With BLYP, we obtain for WMoRu2Co4 (Amm2) a N(E) within ~0.2 eV of EF of 0.878 states/eV per atom. With DFT (PBEsol), we obtain for Cs2FBr (P4/mbm) an a-axis length of 8.241 Å, a c of 4.002 Å, a theoretical density of 4.457 g/cm³ and a ⟨dNN⟩ of 3.038 Å. With r²SCAN+rVV10, we obtain for PbCaHf2O6 (P4/mmm) an electron band mass of 0.69 m_e. With WC, we obtain for Al2Cu (P-3m1) (-1% (0001) biaxial strain) a V/N of 14.2 Å³/atom. Experimentally, unstrained Al2Cu (I4/mcm) has a volume of 14.96 Å³/atom (diffraction). Calculations on TaNb4N5 (P-6m2) (+1% uniaxial strain along [11-20]) with DFT (PBEsol) yield a V/N of 10.7 Å³/atom. With DFT (PBE), we obtain for La2TiVO6 (P4/mmm) an a-axis length of 3.937 Å, a c of 7.857 Å, a theoretical density of 6.446 g/cm³ and a ⟨dNN⟩ of 2.121 Å. With PBEsol+D3(BJ), we obtain for Ga5AlP6 (C222) (+1.2% (001) biaxial strain) a V/N of 20.3 Å³/atom. Calculations on strontium nitride chloride (R-3m) (-1.5% (0001) biaxial strain) with DFT (PBE) yield a calculated band-gap energy of 1.94 eV. Calculations on TiWO5 (I4mm) with DFT-LDA yield a calculated smallest valence-to-conduction band gap at the same k-point of 0.625 eV. With DFT (PBE), we obtain for Ba2Zr2Pd3O8 (I4/mmm) (remark: doubtful: it includes the strain energy of another functional's geometry) a formation enthalpy of -1.59 eV per atom. With vdW-DF2, we obtain for NbSnO4 (Cmmm) a V/N of 13.9 Å³/atom. Calculations on dihafnium sulfide (P63/mmc) (-0.5% (11-20) biaxial strain) with DFT (PBE) yield an a-axis length of 3.378 Å, a c of 11.75 Å, a theoretical density of 11.07 g/cm³, a ⟨dNN⟩ of 2.624 Å, a minimum distance from Hf to its nearest neighbors of 2.624 Å and a longest Hf bond length in the first coordination shell of 2.628 Å. In experiments on unstrained Hf2S (P63/mmc), a = 3.37, c = 11.79 Å (X-ray diffraction) and the density is 11 g/cm³ (x-ray). With MACE-MPA-0 (machine-learned potential), we obtain for Cu4SnAs10 (R3m) a formation enthalpy of 0.03 eV per atom. Calculations on Pt3Pd3GeSi2 (P-62m) (+3.6% (0001) biaxial strain) with DFT (PBEsol) yield a calculated band-gap energy of 0.00 eV. With PBE+D3(BJ), we obtain for zinc germanium nitride (P-6m2) (at 8 GPa) a volume change of -8.526 %. Calculations on Ge2Y2Te5 (P-3m1) with rVV10 yield a lowest zone-center optical phonon frequency (negative if imaginary) of -44.46 1/cm. With optB88-vdW, we obtain for ordered Al0.25In0.75P (P-43m) (uniaxially strained by +2% along [110]) an electron band mass of 0.10 m_e. Calculations on CdGePAs (R3m) (uniaxially strained by -3% along [0001]) with DFT (PBEsol) yield a calculated band-gap energy of 0.00 eV. Calculations on barium aluminum niobate (P4/mmm) with DFT (PBEsol) (remark: without LO-TO splitting) yield a highest phonon wavenumber at q = 0 (without LO–TO splitting) of 684 1/cm. With DFT (PBE), we obtain for TiGe3O8 (Immm) (on the lattice of TiSi3O8) (remark: without LO-TO splitting) a highest phonon wavenumber at q = 0 (without LO–TO splitting) of 958 1/cm. With DFT (PBE), we obtain for vanadium pentoxide (Pmm2) (remark: doubtful: it includes the strain energy of another functional's geometry) a formation enthalpy of -2.07 eV per atom. As measured, V2O5 (Pmmn) has a formation enthalpy of -1551 kJ/mol (powder, 298 K, standard enthalpy quoted from the CRC Handbook). Calculations on CsMnSnF7 (Cmcm) with PBE+U yield a maximum site-projected spin moment of 4.690 μ_B. With GLLB-SC, we obtain for rock-salt lithium iodide (remark: doubtful) a harmonic mean of the directional hole effective masses of 0.725 m_e. With DFT-LDA, we obtain for Pb2ZrSnO6 (R3m) a theoretical density of 8.655 g/cm³, a ⟨dNN⟩ of 2.104 Å, an a-axis length of 5.775 Å and a c of 14.35 Å.